Formula	Symmetry	System	Method	Remark	Highest phonon wavenumber at q = 0 (without LO–TO splitting) [cm⁻¹]	lab value
double perovskite Ba2MgWO6	-	uniaxially strained by -4.5% along [001]	DFT (PBE)	without LO-TO splitting	816	unstrained Ba2MgWO6 (Fm-3m): highest zone-centre phonon 812 cm⁻¹ (powder, Raman)
Ba2AgSb	Fm-3m	strained +2.25% in shear between [110] and [001]	DFT (PBE)	without LO-TO splitting	91	-
V2TaMoSi4	Pmm2	-	SevenNet-l3i5 (machine-learned potential)	doubtful: it relaxed to a cell whose proportions differ from the given one's by over 8%; without LO-TO splitting	409	-
LiInS2	P3m1	-	DFT (PBEsol)	without LO-TO splitting	420	LiInS2 (Pna21): highest zone-centre phonon 400 cm⁻¹ (at room temperature, by infrared reflectivity, on a single crystal)
Li2MnCoP2	P-4m2	-0.5% (001) biaxial strain	DFT (PBEsol)	without LO-TO splitting	429	-
Li2CdSnS4	Pmn21	-	DFT (PBEsol)	without LO-TO splitting	397	-
HfSi	Cmmm	-	DFT (PBEsol)	without LO-TO splitting	318	-
SnGe2Te3	P3m1	-	DFT (PBEsol)	without LO-TO splitting	166	-
Ti2TaNbCo8	P3m1	-	PET-OMat-S (machine-learned potential)	without LO-TO splitting	361	-
KPt2S3	R-3m	-	DFT (PBEsol)	without LO-TO splitting	356	-
HfTa3C4	Pm-3m	pressurized to 5 GPa	DFT (r2SCAN)	without LO-TO splitting	670	-
BeCo	Pm-3m	-	DFT (PBEsol)	without LO-TO splitting	544	-
Y2ScInN4	I4/mmm	(110) in-plane biaxial strain of +2%, no out-of-plane cell relaxation	PET-OMAD-S+D3(BJ) (machine-learned potential)	without LO-TO splitting	494	-
wurtzite GaAs	P63mc	+2% (10-10) biaxial strain	MACE-MPA-0 (machine-learned potential)	without LO-TO splitting	239	GaAs (P63mc): highest zone-centre phonon 267 cm⁻¹ (nanostructure, Raman scattering at room temperature)
zincblende ZnSe	-	(001) in-plane biaxial strain of -4.5%, no out-of-plane cell relaxation	DFT (PBE)	without LO-TO splitting	231	unstrained ZnSe (zinc blende, F-43m): highest zone-centre phonon 205 cm⁻¹ (powder, 300 K, Raman scattering)
Ge	-	sheet	GFN1-xTB (tight binding)	without LO-TO splitting	324	-
MgCdZn3O5	R3m	-	SevenNet-l3i5+D3(BJ) (machine-learned potential)	without LO-TO splitting	598	-
ScBiO2Te	I4mm	-2% (110) biaxial strain	DFT (PBEsol)	without LO-TO splitting	507	-
Sc2Ti2O7	C2/m	[100] axis strained by +1.5%, remaining dimensions unchanged	DFT (PBEsol)	without LO-TO splitting	849	-
Ag2TaNbO6	R3	-	MACE-MPA-0 (machine-learned potential)	without LO-TO splitting	868	-
Sr2AlNbO6	P4/mmm	-	MACE-MPA-0 (machine-learned potential)	without LO-TO splitting	695	-
HfSeTe	-	sheet, +2.4% biaxial strain in its plane	DFT (PBE)	without LO-TO splitting	193	-
CaH2	Fm-3m	pressurized to 1.5 GPa	PET-OMat-S+D3(BJ) (machine-learned potential)	without LO-TO splitting	1010	-
Al2B2N3P	Amm2	-	PET-OMAD-S (machine-learned potential)	without LO-TO splitting	935	-
W2NbCrN4	P3m1	-	PET-OMat-S (machine-learned potential)	without LO-TO splitting	645	-
CsCl-type RbI	Pm-3m	+1% biaxial strain in the (001) plane	RPBE	without LO-TO splitting	34	RbI (Fm-3m): highest zone-centre phonon 76 cm⁻¹ (film, far-infrared transmission)
Na3LiI4	P-43m	-	DFT (PBEsol)	without LO-TO splitting	269	-
HfSnO4	Cmmm	-0.8% (100) biaxial strain	DFT (PBE)	without LO-TO splitting	754	-
hexagonal MnSb	-	-	DFT (PBE)	without LO-TO splitting	227	-
WS2	-	2D sheet, under an in-plane biaxial strain of -1%	GFN1-xTB (tight binding)	without LO-TO splitting	456	-
Cd3SSeTe	P3m1	-	Stillinger-Weber (force field)	without LO-TO splitting	350	-
Mg2SSe	P3m1	-	DFT (PBE)	without LO-TO splitting	323	-